BLYP predicts that 211 MAX phase V2AlC has an a-axis lattice constant of 2.951 Å and a c of 13.175 Å. In experiments on V2AlC (P63/mmc), a = 2.911, c = 13.101 Å (single crystal, single-crystal X-ray diffraction).
HSE06+D3 gives NiCr2O4 in Fd-3m (remark: D3 may have made this false) a spin moment at the Ni site of 1.68 μ_B and a spin moment at the Cr site of 2.43 μ_B. Experimentally, NiCr2O4 (Fddd) has an ordered moment of 1.83 μB (for Ni, 2 K, neutron powder diffraction) and an ordered moment of 1.49 μB (for Cr, 2 K, neutron powder diffraction).
vdW-DF2 predicts that calcite-type FeBO3 in R-3c (remark: without LO-TO splitting) has a highest phonon wavenumber at q = 0 (without LO–TO splitting) of 1096 cm⁻¹.
r2SCAN+D3 predicts that CeRhIn5 in P4/mmm (remark: in its own antiferromagnetic order) has a net magnetic moment μ of 0.00 μ_B/atom.
SCAN gives MnSn2 in I4/mcm an a-axis lattice constant of 6.713 Å and a c of 5.536 Å. When it is measured, a = 6.66 Å (tI12).
G0W0 from r2SCAN gives β-KBiSe2 (r2SCAN+rVV10 optimized structure) a calculated smallest direct band-gap energy Eg,dir of 2.33 eV. In experiments on KBiSe2 (alloy, Fm-3m), the band gap is 0.84 eV (diffuse reflectance).
revPBE+D3 predicts that YAl2 in Fd-3m has a heat of formation of -0.56 eV atom⁻¹. Experiment gives it a formation enthalpy of -160.4 kJ/mol (Calvet calorimetry).
r2SCAN+D4 gives 9R-BaRuO3 in R-3m a calculated E_gap of 0.00 eV.
r2SCAN+D4 gives pyrochlore Nd2Zr2O7 (remark: the highest polar mode's) a long-wavelength transverse optical (TO) phonon frequency of 501 cm⁻¹.
r2SCAN gives Cs2AgVS4 in Fddd an energy required to separate the solid into free neutral atoms of 3.76 eV atom⁻¹.
PBE gives Hg2SO4 in P2/c an a-axis lattice constant of 6.295 Å, a unit-cell parameter b of 4.713 Å, a c of 8.743 Å and a beta of 92.36 deg. Measurements on it find a = 6.277, b = 4.429, c = 8.36 Å (single crystal, 295 K, single-crystal X-ray diffraction, on the paper's own axes).
HSE06 gives ordered Ba0.6Sr0.4TiO3 in C2/m (structure relaxed at the r²SCAN level) a calculated E_gap of 3.26 eV. Experiment gives Ba0.6Sr0.4TiO3 (alloy, Pm-3m) an optical gap of 3.1 eV (ceramic, UV-vis absorption).
rev-vdW-DF2 predicts that LaCu2 in P6/mmm has an atomic volume of 20.5 Å^3/atom. When it is measured, the volume is 20.76 Å³/atom (diffraction).
optB86b-vdW gives Heusler Ru2TiSn in Fm-3m an a-axis lattice constant of 6.254 Å.
PBE+D3 predicts that C15 LaPt2 has an atomic volume of 19.6 Å^3/atom. Experimentally, it has a volume of 19.43 Å³/atom (diffraction).
rev-vdW-DF2 gives ferroelectric NaNO2 an atomic volume of 13.3 Å^3/atom. Measurements on it find a volume of 13.92 Å³/atom (diffraction).
r2SCAN+rVV10 gives BaB6 in Pm-3m an energy required to separate the solid into free neutral atoms of 6.23 eV atom⁻¹.
r2SCANh gives EuZnGeS4 in Fddd a calculated smallest direct band-gap energy Eg,dir of 0.44 eV. As measured, EuZnGeS4 (orthorhombic, Fdd2) has a band gap of 2.26 eV (single crystal).
r2SCANh predicts that hexagonal HfB2 has an atomic volume of 9.9 Å^3/atom. Measurements on it find a volume of 9.90 Å³/atom (diffraction).
PBE+U gives scheelite-type BaWO4 a C33 of 76.7 GPa, a C44 of 24.9 GPa and a C66 of 30.2 GPa.
vdW-DF3-opt2 predicts that VOCl in Pmmn has an atomic volume of 15.3 Å^3/atom. As measured, it has a volume of 16.44 Å³/atom (diffraction).
revPBE+D3 predicts that OsGe2 in C2/m has an atomic volume of 15.4 Å^3/atom.
r2SCAN gives PtHg in P4/mmm an energy required to separate the solid into free neutral atoms of 3.07 eV atom⁻¹.
HSE06 gives MgAl2O4 spinel an a-axis lattice constant of 8.079 Å. Experiment gives MgAl2O4 (Fd-3m) a = 8.09 Å.
BLYP gives Y5Sn3 in P63/mcm a net magnetic moment μ of 0.00 μ_B/atom.
revPBE+D3 predicts that brucite (Mg(OH)2) has a heat of formation of -1.72 eV atom⁻¹. In the lab, Mg(OH)2 (P-3m1) shows a formation enthalpy of -924.3 kJ/mol (at 298 K).
revTPSS, Reuss's bound, as under hydrostatic pressure predicts that NiSO4·H2O in C2/c has a B0 of 57 GPa. In the lab, it shows a bulk modulus of 60 GPa (monoclinic kieserite type (alpha), high-pressure crystallography).
BLYP predicts that layered perovskite Sr2RuO4 in I4/mmm has an a-axis lattice constant of 3.934 Å and a c of 13.026 Å. As measured, it has a = 3.872, c = 12.746 Å (295 K, synchrotron powder XRD).
MS2 predicts that NbPt3 in P21/m has an a-axis lattice constant of 4.866 Å, a unit-cell parameter b of 5.531 Å, a c of 9.276 Å and a beta of 100.72 deg. Experimentally, it has b = 5.537 Å (on the paper's own axes).
PBE0 predicts that NaTl-type LiIn has an a-axis lattice constant of 6.801 Å. In experiments on it, a = 6.75 Å (NaTl type, measured at 300 K, corrected to 10 K for thermal expansion).
BLYP predicts that PrAlO3 in R-3c has a static relative permittivity of 29.5. In the lab, PrAlO3 (R-3c) shows a static permittivity of 23 (perovskite, ceramic, at microwave frequency).
r2SCAN predicts that InBr in Cmcm (r2SCAN+rVV10 optimized structure) (remark: of the electrons alone, at long wavelengths) has a refr. index of 2.73 and a n_max − n_min of 0.365.